First-principles data

Calculations on the (11-20) surface of CuIrS2 (space group R-3m) (10.7 Å film) with r2SCAN yield an electron affinity (EA) of 4.91 eV.
Calculations on a (11-20) surface slab of Ga₄AlN₂P₃ (thickness ≈ 7 Å, indices referred to the ordered cell, Sb substituted for the outermost P) with TM yield an electron affinity (EA) of 3.85 eV.
Calculations on the (100) surface of Ba2MgAs2 (space group Cmc21) (4.5 Å film) with SCAN+rVV10 yield an electron affinity (EA) of 1.33 eV.
With r2SCAN, we obtain for the (001) surface of cadmium telluride (CdTe) (space group P4₂/mnm) (11.5-Å-thick slab) an electron affinity (EA) of 3.72 eV. When CdTe (F-43m) is measured, the electron affinity is 4.28 eV.
With PBEsol, we obtain for the (110) surface of post-perovskite MgGeO3 (space group Cmcm) (8.1 Å film) an electron affinity (EA) of 4.26 eV.
Calculations on the (11-20) surface of MgCd₂HgTe₄ (space group P3m1) (9.2-Å-thick slab) with PBEsol yield an electron affinity (EA) of 3.90 eV.
With r2SCAN, we obtain for the (11-20) surface of Rb₂LiIrH₆ (space group P-3m1) (11.8-Å-thick slab) an electron affinity (EA) of 1.30 eV.
With TM, we obtain for the (010) surface of SnSi₆C (space group Cm) (7.3-Å-thick slab) an electron affinity (EA) of 4.50 eV.
With r²SCAN+D3(BJ), we obtain for the (010) surface of K₄ThO₄ (space group C2/m) (7.5-Å-thick slab) an electron affinity (EA) of 1.13 eV.
With HLE17, we obtain for a nanosheet of cobalt(III) chloride (CoCl₃) (space group C2/m) (3-layer slab) an electron affinity (EA) of 7.34 eV.
With PBEsol, we obtain for the (001) surface of MgH₂OCl₂ (space group Pnma) (11.3-Å-thick slab) an electron affinity (EA) of 2.93 eV.
With PBEsol+D3(BJ), we obtain for the (11-20) surface of Cd3ZnS3Te (space group R3m) (12.4 Å film) an electron affinity (EA) of 4.74 eV.